First-principles data

monoclinic NiPt2HfSi4 (#6) / DFT-HSE06 / density of states within about 0.4 eV of the Fermi level: 0.253 states/eV per atom
(010)-oriented orthorhombic IrFe2 surface (#63), 13.2 Å thick film / DFT-HSE06 (remark: not the ground state) / density of states within about 0.2 eV of the Fermi level: 0.453 states/eV per atom / spin polarisation near the Fermi level: -38.52 % / largest spin moment on one atom: 3.295 μB
BaCa3Pd8 (P3m1), Y substituting for Ca (next to 4 Ca and 12 Pd), 1 in 9 / DFT-r2SCAN / density of states within about 0.4 eV of the Fermi level: 0.363 states/eV per atom
hexagonal Ga2Pd3Ba (#191), neutral missing Ba atom, cell size N_atoms = 36 / DFT-r2SCAN / mean outward shift of the defect site's first shell of neighbours: -0.029 Å / largest shift of a host atom: 0.532 Å
(001)-oriented orthorhombic Al5Ru6Nb surface (#71), 6.4 Å thick film / DFT-HSE06 / work function: 4.65 eV
FeCuSb, slab cut parallel to the (100) plane, approximately 8 Å thick, with Au on the outermost Cu sites / DFT-HSE06 / net moment: 0.98 μB/atom
trigonal W2SeTe3 (#164), P on the Se site, 1 out of 8 / DFT (LDA) (remark: doubtful: it includes the strain energy of another functional's geometry) / substitution energy: 1.02 eV
tetragonal Bi2Pd4AgY (#123) / DFT-PBEsol / volume: 19.1 Å³/atom
monoclinic La3SbO3 (#12), Ge on the Sb site, x_Ge = 25% / DFT-HSE06 / computed gap between filled and empty levels: 0.000 eV
monoclinic Sn2Ni3CuSb (#8) / BEEF-vdW / density of states within about 0.2 eV of the Fermi level: 0.433 states/eV per atom
(101)-oriented tetragonal PdCoTi4 surface (#123), 11.4 Å thick film / WC / net moment: 0.00 μB/atom
La2SeSTe4, neutral Se vacancy in a sheet, 32-atom cell / r2SCAN+SOC (remark: doubtful) / work function: 4.60 eV
BeZnTe2 (Pmc21) / r2SCAN+rVV10 / volume: 25.1 Å³/atom
tetragonal Ni3Co (#123) / PBEsol+SOC / density of states within about 0.2 eV of the Fermi level: 1.181 states/eV per atom / largest spin moment on one atom: 1.685 μB / largest orbital moment on one atom, in size: 0.066 μB; vs observed: Ni3Co (alloy, Fm-3m): ordered moment 1.9 μB (for Co, neutron diffuse scattering)
CsSnBi (P63mc), (10-10) surface, 7.9 Å film / HSE03 / computed band gap: 0.00 eV
monoclinic AuAg3Ca2Si2S8 (#3) / r2SCAN0 / onset of strong absorption (10 per μm): 4.352 eV / reflectance at 589 nm: 16.85 % / refractive index at 589 nm: 2.393 / extinction coefficient at 589 nm: 0.000 / refractive index at 193 nm: 2.800 / extinction coefficient at 193 nm: 1.316
4H-SiC (#186), Au on the Si site (site 2 of 2), 1 out of 16 / LAK / computed widest gap near the Fermi level: 1.213 eV / computed gap between filled and empty levels: 0.000 eV; vs observed: undoped SiC (4H, P63mc): band gap 3.1 eV (298 K)
triclinic CrPSe4 (#2), neutral missing Se atom (site 2 of 4), cell size N_atoms = 36 / r2SCAN+rVV10 / computed widest gap near the Fermi level: 0.788 eV / computed gap between filled and empty levels: 0.788 eV
orthorhombic Ir10MoV (#44) / DFT-r2SCAN / computed band gap: 0.00 eV
(110)-oriented tetragonal Ga3Ti2 surface (#83), 13.2 Å thick film / DFT-PBEsol / density of states within about 0.2 eV of the Fermi level: 0.740 states/eV per atom
YbTl3 (Pm-3m), (111) surface, 5.4 Å film / DFT-HSE06 / work function: 3.52 eV
La2ScFeO6 (P-1), neutral La vacancy, 30-atom cell / HISS (remark: not the ground state; doubtful: the run may have ended in a false, metastable or unconverged electronic or spin state) / computed widest gap near the Fermi level: 1.906 eV / computed gap between filled and empty levels: 1.906 eV / net spin moment of the cell: 10 μB
tetragonal CuAgSr2O4 (#123) / TASK / computed band gap: 0.00 eV
monoclinic MoOCl3 (#5), N on the O site, 1 out of 6 / r2SCAN+rVV10 / substitution energy: 2.81 eV
cubic MoV (#221) / DFT-PBEsol / density of states within about 0.2 eV of the Fermi level: 0.655 states/eV per atom / mean Fermi velocity: 6.925 10⁵ m/s / shear modulus (Hill average): 76.54 GPa / Young's modulus (Hill average): 207.9 GPa / elastic constant C11: 412.6 GPa / elastic constant C12: 159.3 GPa
Ba3V2O8 (R-3m), Pt substituting for V, 1 in 4 / DFT-r2SCAN / net spin moment of the cell: 1 μB / largest spin moment on one atom: 0.324 μB
KBa3Ru2O9 (P-3m1), S substituting for O (5-fold site), 1 in 18 / DFT-r2SCAN (remark: not the ground state; doubtful) / spin polarisation near the Fermi level: 92.30 % / net spin moment of the cell: 10 μB
(110)-oriented orthorhombic Sn4NiLa2 surface (#38), 4.8 Å thick film / r2SCAN+rVV10 / density of states within about 0.2 eV of the Fermi level: 0.590 states/eV per atom
(10-10)-oriented hexagonal Pd6Ca2Sb3 surface (#189), 6.6 Å thick film / DFT-HSE06 (remark: doubtful: it includes the strain energy of another functional's geometry) / surface energy: 0.89 J/m2
rhombohedral HgK2Cs2As2 (#166), neutral missing K atom, 28 atoms per supercell, pure elements as reference / DFT-r2SCAN / defect formation energy: 1.77 eV
(100)-oriented tetragonal Ga3In2P5 surface (#119), 5.9 Å thick film / vdW-DF3-opt2 (remark: doubtful: it includes the strain energy of another functional's geometry) / surface energy: 0.89 J/m2
monoclinic MoScO4F (#12) / HISS / computed band gap: 6.10 eV